First-principles data

At the r2SCAN level, La$_2$LuAlO$_6$ (R$\bar{3}$, #148) shows a theoretical E$_g$ (direct) of 4.667 eV.
At the PET-OMat-S (machine-learned potential) level, CoCu8 (I4/mmm) shows an isotropic shear modulus μ (Hill approximation) of 53.00 GPa, an aggregate Young's modulus Y (VRH) of 141.9 GPa, an elastic stiffness c11 of 235.5 GPa, an elastic stiffness c12 of 76.02 GPa, an elastic stiffness c13 of 129.2 GPa and an elastic stiffness c33 of 183.2 GPa.
At the r2SCAN+rVV10 level, Ba4AsBiO (I4mm) shows a ΔH$_f$ of -1.77 eV per atom.
At the r2SCAN+D4 level, ordered In$_{1.5}$Al$_{0.5}$S$_3$ (Cm, #8) (in the In$_3$AlSe$_6$ lattice) shows a theoretical band gap of 1.26 eV.
At the HSE06 level, TaV5C3 (R3) shows a theoretical band gap of 0.00 eV.
At the rev-vdW-DF2 level, HfTaNbC$_3$ (P3m1, #156) (remark: doubtful: it includes the strain energy of another functional's geometry) shows a ΔH$_f$ of -0.80 eV per atom.
According to r2SCAN+rVV10, Mo4STe7 (P3m1) (-2% uniaxial strain along [0001]) has a unit-cell parameter a of 3.500 Å, a lattice constant c of 27.35 Å, a ρ of 7.495 g cm⁻³, an average nearest-neighbor distance of 2.671 Å, a shortest S–neighbor distance in the first coordination shell of 2.467 Å and a longest S–neighbour distance in the first coordination sphere of 2.467 Å.
According to PBEsol, ordered PbS$_{0.2}$Se$_{0.4}$Te$_{0.4}$ (R3m, #160) has a ρ of 8.277 g cm⁻³, an average nearest-neighbor distance of 3.072 Å, a unit-cell parameter a of 4.382 Å, a lattice constant c of 53.61 Å and a ⟨d$_{NN}$⟩ (Pb site, 6-fold coordination) of 3.100 Å.
At the PBEsol level, Ba3Sr (I4/mmm) shows a unit-cell parameter a of 6.116 Å, a lattice constant c of 12.23 Å, a ρ of 3.628 g cm⁻³ and an average nearest-neighbor distance of 4.324 Å.
At the HSE12s level, La$_3$Al (Pm$\bar{3}$m, #221) shows a theoretical band gap of 0.00 eV. In the lab, La3Al (Pm-3m) shows a band gap of 0 eV (a metal, no gap).
At the PBEsol level, Mg$_3$RhCd$_2$ (P4/mmm, #123) shows an electronic DOS in a window of about ±0.2 eV centered on the Fermi energy of 0.313 states/eV per atom.
According to HSE06, SrSi$_2$ (strontium disilicide) (P$\bar{3}$m1, #164) has a theoretical band gap of 0.00 eV. In the lab, SrSi2 (P4132) shows a band gap of 0.04 eV (infrared optical conductivity).
At the r2SCAN level, ordered Rb$_2$PdSe$_{1.5}$S$_{0.5}$ (Cm, #8) shows a static dielectric constant κ of 8.9.
At the PBEsol level, ScPtRhZn (I$\bar{4}$m2, #119) (remark: without LO-TO splitting) shows a top zone-centre optical mode of 257 cm-1.
At the PET-OMAD-S (machine-learned potential) level, α-cadmium sulfate (Pmn2$_1$, #31) (pressurized to 2 GPa) (remark: without LO-TO splitting) shows a top zone-centre optical mode of 1118 cm-1.
According to evGW0@r2SCAN, MgB$_2$GeN$_4$ (I$\bar{4}$2m, #121) (+1.2% [100] uniaxial strain) has a theoretical band gap of 4.63 eV.